TiTaAl4 (Amm2)
functional: DFT (PBE)
formation energy: -0.34 eV/atom

ScZnAlO4 (R3m)
functional: MACE-MPA-0 (machine-learned potential)
formation energy: -2.62 eV/atom

PtSTe (P3m1), sheet, 1 layer
functional: PET-MAD-S 1.6 (machine-learned potential)
remark: doubtful: it includes the strain energy of another functional's geometry
formation energy: -0.35 eV/atom

MoP2 (Cmc21)
functional: DFT (PBEsol)
formation energy: -0.64 eV/atom

Si2CGe (I-42d)
functional: DFT (PBE)
remark: doubtful: it includes the strain energy of another functional's geometry
formation energy: 0.13 eV/atom

Al5InP6 (Cm)
functional: PET-OMAD-S+D3(BJ) (machine-learned potential)
formation energy: -0.45 eV/atom

BN (F-43m)
functional: DFT (PBE)
remark: doubtful: it includes the strain energy of another functional's geometry
formation energy: -1.43 eV/atom
lab value: formation enthalpy -266.9 kJ/mol (powder, 298.15 K, fluorine bomb calorimetry)

TiVMnCo (P4mm)
functional: DFT (PBE)
formation energy: -0.28 eV/atom

ordered Sc0.5In0.5N (P3m1)
functional: PET-OMAD-S (machine-learned potential)
formation energy: -0.89 eV/atom

ordered Al0.5In0.5P0.25As0.5Sb0.25 (Cmmm)
functional: PET-OMat-S (machine-learned potential)
formation energy: 0.00 eV/atom

K2AlBZrO6 (R3m)
functional: DFT (PBE)
formation energy: -2.58 eV/atom

Sc5AlN6 (P31m)
functional: DFT (r2SCAN)
remark: doubtful: it includes the strain energy of another functional's geometry
formation energy: -1.95 eV/atom

ordered Al0.5Ga0.5H3 (Imma)
functional: DFT (PBEsol)
formation energy: 0.10 eV/atom

ordered Zn0.25Cd0.75Te0.25Se0.5S0.25 (Cm)
functional: DFT (PBEsol)
formation energy: -0.53 eV/atom

Ba3Sr2Ta2Nb2O15 (P3m1)
functional: DFT (PBEsol)
formation energy: -3.06 eV/atom

BaPbZrNbO6 (I4/mmm)
functional: DFT (PBEsol)
formation energy: -2.72 eV/atom